Hf<sub>2</sub>Zr<sub>2</sub>TiN<sub>5</sub> in R-3m, biaxial ε<sub>∥</sub> = -1%, (0001) plane by DFT (PBEsol) => length of lattice vector a 3.128 Å, unit-cell parameter c 38.98 Å, theoretical density 9.912 g/cc, mean NN distance 2.210 Å, shortest bond length from N to its first coordination sphere 2.168 Å, maximum distance from N to its first-shell neighbors 2.285 Å
cobalt monoboride (CoB) in Pnma, biaxial ε<sub>∥</sub> = -1.5%, (001) plane by DFT (PBEsol) => strain energy 5.887 meV per atom, avg. in-plane stress (+ = tension) -8.549 GPa
Cs3VGe2O7 in C2/c by PBE+U => length of lattice vector a 9.800 Å, lattice parameter b 18.10 Å, unit-cell parameter c 7.892 Å, conventional unit-cell parameter β 126.9 deg
Zn₂AsBr in R3m, rhombohedral, +0.75% strain applied along the [112̄0] axis by PET-OMAD-S (machine-learned potential) => mean atomic volume 25.0 A^3/atom
defect chalcopyrite mercury gallium selenide in I-4, biaxial ε<sub>∥</sub> = -1%, (110) plane by DFT (PBEsol) => harmonic mean of the directional hole effective masses 0.208 m₀, strain energy 1.358 meV per atom, avg. in-plane stress (+ = tension) -0.766 GPa
KBa<sub>2</sub>Co<sub>3</sub>O<sub>6</sub> in Fmm2 by r2SCAN meta-GGA => net spin moment 0.18 μB per atom
Co<sub>3</sub>GeSi<sub>4</sub> in R3 by MACE-MPA-0 (machine-learned potential) (remark: doubtful: it relaxed to a cell whose proportions differ from the given one's by over 8%; without LO-TO splitting) => highest optical phonon frequency at Γ 363 cm-1
Bi-2212 (Bi<sub>2</sub>Sr<sub>2</sub>CaCu<sub>2</sub>O<sub>8</sub>) in I4/mmm by r2SCAN meta-GGA (remark: doubtful) => near-Fermi-level density of states (DOS, window half-width ≈ 0.4 eV) 0.156 states/eV per atom
In<sub>2</sub>Ga<sub>3</sub>P<sub>2</sub>As<sub>3</sub> in Imm2, ε_[001] = -4.5%, uniaxial by CHGNet 0.3.0 (machine-learned potential) => mean atomic volume 24.4 A^3/atom
fluorite-type nickel disilicide, biaxial ε<sub>∥</sub> = +2.4%, (001) plane by DFT (PBE) => calculated energy band gap 0.00 eV
Mg<sub>4</sub>Cd<sub>3</sub>O<sub>7</sub> in R-3m by r2SCAN meta-GGA (remark: doubtful: it includes the strain energy of another functional's geometry) => E<sub>f</sub> -2.17 eV/atom
rocksalt scandium monosulfide in Fm-3m, biaxial ε<sub>∥</sub> = +0.75%, (110) plane by BLYP => calculated energy band gap 0.00 eV [observed: unstrained ScS (Fm-3m): band gap = 0 eV (a metal, no gap)]